{"compound": "gallium mononitride", "space_group": "P6₃/mmc, hexagonal", "observed": "GaN (2H, P63mc): band gap = 3.39 eV (direct)", "method": "rev-vdW-DF2", "calculated smallest direct gap [eV]": 1.631}
{"compound": "half-Heusler titanium cobalt antimonide", "system": "+1.2% [110] uniaxial strain", "method": "DFT-r2SCAN", "calculated smallest direct gap [eV]": 1.895}
{"compound": "wurtzite zinc monoselenide", "space_group": "P6₃mc, hexagonal", "observed": "band gap = 2.83 eV (wurtzite, 300 K, direct)", "method": "DFT-PBE", "calculated smallest direct gap [eV]": 1.176}
{"compound": "CdI2-type magnesium dibromide", "system": "biaxially strained by +0.5% in the (0001) plane", "observed": "unstrained MgBr2 (P-3m1): band gap = 8.2 eV", "method": "HSE06@PBE", "calculated smallest direct gap [eV]": 5.482}
{"compound": "Lu2 N4 O3 Si3", "space_group": "P4̄2₁m, tetragonal", "method": "PBE0", "calculated smallest direct gap [eV]": 5.323}
{"compound": "Al1 La2 O6 Sc1", "space_group": "I4/m, tetragonal", "system": "under uniaxial strain of +2% in the [100] direction, other dimensions fixed", "method": "DFT-PBE", "calculated smallest direct gap [eV]": 3.498}
{"compound": "Al1 Ga1 N3 Sc1", "space_group": "I4mm, tetragonal", "system": "+1.5% [110] uniaxial strain", "method": "DFT-PBE", "calculated smallest direct gap [eV]": 0.855}
{"compound": "Cd3 Hg1 Te4", "space_group": "Cm, monoclinic", "system": "biaxially strained by -1.5% in the (010) plane", "observed": "Cd0.75Hg0.25Te (alloy, F-43m): optical gap = 1.15 eV (film, electrodeposited as x = 0.72, annealed at 300 C with Hg loss, optical absorption)", "method": "HSE06@PBE", "calculated smallest direct gap [eV]": 1.030}
{"compound": "hafnium germanate", "space_group": "P4̄m2, tetragonal", "method": "WC", "calculated smallest direct gap [eV]": 0.965}
{"compound": "lithium metaborate", "space_group": "I4̄2d, tetragonal", "observed": "LiBO2 (P21/c): optical gap = 7.56 eV (vacuum-UV transmission cutoff)", "method": "HSE06@PBE", "calculated smallest direct gap [eV]": 9.243}
{"compound": "Hf3Sn3N8", "space_group": "P-6", "method": "DFT-PBE", "calculated smallest direct gap [eV]": 1.057}
{"compound": "α-Ga₄GeO₈", "space_group": "C2/m, monoclinic", "system": "biaxially strained by -1% in the (010) plane", "method": "PBE+D3", "calculated smallest direct gap [eV]": 2.345}